Simulation summary

1. GaCdSiN<sub>3</sub> [Cc]: DD-r²SCANH calculated smallest direct gap 4.000 eV, median energy of the optical transitions 9.687 eV
2. MnBPb [P2<sub>1</sub>/m], ferromagnetic alignment: optB86b-vdW+SOC density of states within about 0.4 eV of the Fermi level 0.693 states/eV per atom, largest spin moment on one atom 2.240 μB, largest orbital moment on one atom, in size 0.020 μB
3. rock-salt YS [Fm-3m]: DFT-PBEsol volume 20 Å³ per atom [lab value: volume = 20.65 Å³/atom (diffraction)]
4. TePCl [P3m1]: GLLB-SC mean electron effective mass 0.22 electron masses
5. HgPbBaO<sub>2</sub>I<sub>2</sub> [Cm]: DFT-r2SCAN transverse speed of sound in a polycrystal 1.410 km/s, elastic Debye temperature 154.0 K
6. Ta<sub>4</sub>N<sub>5</sub> [I4/m], (100) biaxial strain, ε<sub>∥</sub> = -3%, ε<sub>⊥</sub> = 0: DFT (LDA) calculated band gap 0.0 eV
7. Ni<sub>2</sub>PtFe<sub>5</sub> [I4/mmm]: PET-OMat-S (machine-learned potential) elastic constant C44 83.46 GPa, Poisson's ratio (Hill average) 0.337
8. BaSi2 [P6/mmm]: rVV10+SOC density of states within about 0.2 eV of the Fermi level 0.649 states/eV per atom, mean Fermi velocity 5.254 10⁵ m/s
9. BiNiNb<sub>2</sub> [P2<sub>1</sub>/m], (010) biaxial strain, ε<sub>∥</sub> = +1%, ε<sub>⊥</sub> = 0: DFT-HSE06 calculated band gap 0.0 eV
10. GaSc<sub>3</sub> [Pm-3m]: MACE-MPA-0 (machine-learned potential) shear modulus (Hill average) 48.08 GPa, Young's modulus (Hill average) 116.0 GPa, elastic constant C11 112.4 GPa, elastic constant C12 42.46 GPa, elastic constant C44 59.51 GPa, Poisson's ratio (Hill average) 0.206
11. Hf3ZrPd4Ge4 [Pm], +1% biaxial strain in the (001) plane: DFT-HSE06 calculated band gap 0.0 eV
12. scandium aluminate [R-3]: DFT-PBEsol formation energy -3.3 eV per atom
13. InAu<sub>2</sub>PdCo [P3m1], under uniaxial strain of +2% in the [0001] direction, other dimensions fixed: PET-OMat-S (machine-learned potential) energy relative to the unstrained cell 3.897 meV/atom, uniaxial stress, positive in tension 3.177 GPa
14. cubic sodium niobate: PBEsol+U (remark: doubtful) mean electron effective mass 0.38 electron masses
15. Bi<sub>2</sub>BaO<sub>4</sub> [R-3m]: HSE06+D3 lattice constant a 4.010 Å, lattice constant c 30.99 Å, density 7.148 g/cm³, mean distance to the nearest neighbour 2.188 Å
16. spinel cobalt chromite [Fd-3m]: MACE-MPA-0 (machine-learned potential) (remark: not the ground state) volume 11 Å³ per atom [lab value: volume = 10.34 Å³/atom (diffraction)]